Computed values

[PBEsol] MgZn2O3 [No. 139], -0.75% [001] uniaxial strain: effective mass of electrons = 0.23 mₑ
[PET-MAD-S 1.6 (machine-learned potential)] 2H-LiNbS2, [0001] axis strained by -1.5%, remaining dimensions unchanged: elastic strain energy = 1.561 meV atom⁻¹, uniaxial stress σ (positive in tension) = -2.150 GPa
[r2SCAN] HfSiC2 [No. 160], biaxially strained by +1.2% in the (0001) plane (remark: doubtful): effective mass of electrons = 0.52 mₑ
[PBEsol] TaSi3C4 [No. 156]: formation energy per atom = -0.1 eV per atom
[PBEsol] rock salt CaTe [No. 225]: a-axis lattice constant = 6.300 Å, crystallographic density Dx = 4.455 g cm⁻³, average nearest-neighbor distance = 3.150 Å, average distance d_avg from Ca to the 6 nearest atoms = 3.150 Å [expt.: a = 6.356 Å (NaCl type, 298 K), density 4.33 g/cm³ (B1)]
[PBEsol] CdZnSSe [No. 156] (remark: without LO-TO splitting): top zone-centre optical mode = 278 cm-1
[PBE] zinc blende ZnSe, biaxially strained by +2% in the (001) plane: volume = 24 Å3/atom [expt.: unstrained ZnSe (F-43m): volume 22.55 Å³/atom (diffraction)]
[PBEsol] InAl2AsSb2 [I-4m2]: polycrystalline shear wave velocity = 2.414 km/s, ΘD (elastic) = 261.9 K
[PBEsol] ordered GaSb0.25As0.75 [No. 215]: crystallographic density Dx = 5.382 g cm⁻³, average nearest-neighbor distance = 2.489 Å, a-axis lattice constant = 5.779 Å, average distance d_avg from Sb to the 4 nearest atoms = 2.586 Å, average distance d_avg from As to the 4 nearest atoms = 2.475 Å
[PBEsol] RuTi [No. 221], in the RuAl lattice: mean density of states in a window of roughly ±0.2 eV centred on EF = 0.252 states/eV per atom, Fermi-surface average of vF = 7.905 10⁵ m/s, orientationally averaged unscreened plasma frequency = 5.521 eV, direction-averaged ρλ = 12.63 10⁻¹⁶ Ω m²
[PBEsol] anatase TiO2 [No. 141]: orientationally averaged effective hole mass (harmonic average) = 1.401 mₑ [expt.: hole mass 0.8 m_e (anatase, 298 K)]
[rev-vdW-DF2] Ta3InC [No. 221]: theoretical VBM–CBM gap = 0.0 eV
[PBE] NiAs-type NiTe [No. 194]: mean density of states in a window of roughly ±0.2 eV centred on EF = 0.633 states/eV per atom, Fermi-surface average of vF = 4.742 10⁵ m/s
[PET-OMat-S (machine-learned potential)] ZrPt3 [No. 194]: volume = 17 Å3/atom [expt.: ZrPt3 (Pm-3m): volume 15.88 Å³/atom (diffraction)]
[GW (G₀W₀@PBE)] rock salt SrSe [No. 225], at 8 GPa: theoretical minimum direct energy gap = 3.654 eV [expt.: SrSe (Fm-3m) at ambient pressure: smallest direct gap 4.47 eV (single crystal, optical spectra)]
[PET-OMAD-S (machine-learned potential)] TiPt2Al [No. 99]: formation energy per atom = -0.8 eV per atom
[PBE] Sn4SbAs3 [Pm-3m]: highest Gamma-point phonon wavenumber of the calculated cell = 152.9 cm-1
[PET-MAD-S 1.6 (machine-learned potential)] Ta3HfC4 [No. 221] (remark: without LO-TO splitting): top zone-centre optical mode = 623 cm-1
[PET-OMAD-S (machine-learned potential)] cubic Ti3Sb: shear modulus (VRH average) = 35.81 GPa, polycrystalline Young's modulus (Hill) = 96.97 GPa, elastic tensor component C11 = 191.2 GPa, elastic tensor component C12 = 70.56 GPa, elastic tensor component C44 = 24.89 GPa, Voigt-Reuss-Hill Poisson ratio ν_VRH = 0.354
[PET-OMat-S (machine-learned potential)] NiAs-type IrSn, biaxially strained by +1.6% in the (0001) plane: elastic strain energy = 6.136 meV atom⁻¹, half-trace of the in-plane stress tensor (compression negative) = 2.918 GPa
[r2SCAN] Ta2Re3 [R-3m]: volume = 16 Å3/atom
[r2SCAN] Pb2MgWO6 [No. 225]: crystallographic density Dx = 9.407 g cm⁻³, average nearest-neighbor distance = 2.119 Å, a-axis lattice constant = 7.976 Å, average nearest-neighbor distance at the 12-coordinate Pb site = 2.821 Å [expt.: Pb2MgWO6 (C2221): density 9190 kg/m³]
[PBEsol] Hf2TaC3 [P-3m1]: formation energy per atom = -0.9 eV per atom
[PBEsol] BaWO4 [I41/a], on the lattice of PbWO4: average nearest-neighbor distance = 1.925 Å, average nearest-neighbor distance at the 8-coordinate Ba site = 2.619 Å